DFT results

Crystal	Symmetry	Theory	Onset of the high-absorption region (α ≥ 10/μm) [eV]	Reflectance at 589 nm [%]	Refractive index n (λ = 589 nm)	Imaginary part of the refractive index at 589 nm	Refractive index n (λ = 193 nm)	Imaginary part of the refractive index at 193 nm	experimental value
rock-salt MgSe	-	HSE	4.592	18.51	2.510	0.000	3.011	2.826	refractive index = 2.44 (rock salt, at 589 nm)
ZnP2	Pna21	GGA-PBEsol	2.237	36.84	4.059	0.331	1.578	2.712	ZnP2 (P41212): refractive index = 3.28 (single crystal, at 632.8 nm, in the basal plane, 293 K)
Sn2Al2AgLiSe8	Imm2	Hartree-Fock	6.563	13.16	2.139	0.000	2.716	0.009	-
In4HfSn2O12	P1	HSE	4.636	11.11	2.000	0.000	2.228	0.526	-
VScLaAsO8	I-4m2	r²SCAN	4.011	13.12	2.136	0.000	2.438	0.851	-
ordered AlTa0.5Nb0.5O4	P2	r²SCAN	4.246	14.68	2.242	0.000	1.938	1.223	-
Au2SiO3	Cc	M05	4.694	12.96	2.125	0.000	2.364	1.128	-
AgSbSe	Pnma	HSE	1.319	33.10	3.465	0.883	1.940	1.556	-
ordered Al0.75Ga0.25Te0.25Se0.25S0.5	Cm	r2SCAN+D3(BJ)	2.983	23.54	2.884	0.027	2.094	2.441	-
ordered BaSn0.5Si0.5S3	C2	r²SCAN	3.361	17.57	2.443	0.000	2.487	1.542	-
triclinic RuP4	-	r²SCAN	1.971	43.77	4.805	0.696	2.094	2.957	-
TeSO4	Ima2	HSE	4.631	11.73	2.042	0.000	2.014	0.827	-